First-principles data

LDA run on Sn3GeS6Se2 (C2/m) finished: cell volume per atom = 22.3 Å³/atom
SevenNet-0 (machine-learned potential) run on hexagonal palladium silicide (remark: doubtful: it relaxed to a cell whose proportions differ from the given one's by over 8%) finished: cell volume per atom = 14.6 Å³/atom [experiment: volume = 13.94 Å³/atom (diffraction)]
r²SCAN run on YPtSn (F-43m) finished: cell volume per atom = 24.2 Å³/atom
SevenNet-0 (machine-learned potential) run on MgZnAl4O8 (F-43m) finished: cell volume per atom = 9.7 Å³/atom
GGA-PBEsol run on Y4In3Cu (Im-3m) finished: cell volume per atom = 24.5 Å³/atom
GGA-PBEsol run on aluminum monoxycarbide (P-6m2) finished: cell volume per atom = 10.5 Å³/atom
MACE-MPA-0 (machine-learned potential) run on YNiAl (P-62m) finished: cell volume per atom = 18.4 Å³/atom
GGA-PBE run on Co2Ir2C (P4/mmm) finished: cell volume per atom = 11.9 Å³/atom
GGA-PBEsol run on Li4ClF3 (Pm-3m) finished: cell volume per atom = 10.8 Å³/atom
EAM (force field) run on Au3Cu (P4/mmm) finished: cell volume per atom = 15.4 Å³/atom [experiment: Au3Cu (Pm-3m): volume = 17.07 Å³/atom (diffraction)]
LDA run on Li2BiAsO6 (R3) finished: cell volume per atom = 10.6 Å³/atom
PET-OMat-S (machine-learned potential) run on Y2Ni2BiSb (R3m) finished: cell volume per atom = 22.1 Å³/atom
PET-OMAD-S (machine-learned potential) run on CdHgSSe (P3m1) finished: cell volume per atom = 26.7 Å³/atom
MACE-MPA-0 (machine-learned potential) run on MgZnSnO4 (Imma) finished: cell volume per atom = 11.8 Å³/atom
LDA run on Rb2MgZnH6 (Fm-3m) finished: cell volume per atom = 12.1 Å³/atom
GGA-PBE run on Mg6Al3BS12 (Pm) finished: cell volume per atom = 20.3 Å³/atom
MACE-MPA-0 (machine-learned potential) run on Au4CuAgSn6 (P3m1) finished: cell volume per atom = 23.2 Å³/atom
non-SCC DFTB (tight binding) run on orthorhombic tridymite (silicon dioxide) (C222_1) finished: cell volume per atom = 13.9 Å³/atom [experiment: volume = 15.08 Å³/atom (diffraction)]
MACE-MPA-0+D3(BJ) (machine-learned potential) run on Cd2Bi2O4BrCl (Pm) finished: cell volume per atom = 19.6 Å³/atom
GGA-PBE run on HfPtGe2 (Pmn2_1) finished: cell volume per atom = 18.2 Å³/atom
r²SCAN run on CdIn2Se2S2 (C2) finished: cell volume per atom = 27.8 Å³/atom
SevenNet-l3i5 (machine-learned potential) run on HfZrTa4Nb6N12 (Cm) finished: cell volume per atom = 11.0 Å³/atom
SevenNet-l3i5 (machine-learned potential) run on CoCdSb4 (P2_1/c) finished: cell volume per atom = 24.4 Å³/atom
GGA-PBE run on HfTi2Ta2NbN6 (Pmm2) finished: cell volume per atom = 10.6 Å³/atom
PET-MAD-S 1.6 (machine-learned potential) run on Ti3ZrO8 (Amm2) finished: cell volume per atom = 11.1 Å³/atom
GGA-PBE run on AuCu2AsSe4 (P-42m) finished: cell volume per atom = 23.6 Å³/atom
PET-OMat-S (machine-learned potential) run on RuPdSi4 (R-3m) finished: cell volume per atom = 15.7 Å³/atom
GGA-PBE run on anatase TiO2 (I41/amd) finished: cell volume per atom = 11.7 Å³/atom [experiment: volume = 11.36 Å³/atom (diffraction)]
GGA-PBEsol run on PtPdTe4 (P2_1/c) finished: cell volume per atom = 23.7 Å³/atom
SevenNet-0+D3(BJ) (machine-learned potential) run on BaSrTi2O6 (Amm2) finished: cell volume per atom = 12.6 Å³/atom
EAM (force field) run on Fe3Ni4 (C2/m) finished: cell volume per atom = 10.7 Å³/atom
GGA-PBE run on ScGaMgO4 (R3m) finished: cell volume per atom = 11.6 Å³/atom